First-principles data

Formula & Symmetry & Theory & Result & lab value \\
\hline
pilsenite (Bi4Te3) & R-3m & LAK & atomic volume 39 Å³/atom & volume 34.22 Å³/atom (diffraction) \\
Sn$_{5}$S$_{3}$Te$_{2}$ & Immm, #71 & r²SCAN+rVV10 & E$_{form}$ -0.4 eV/atom & - \\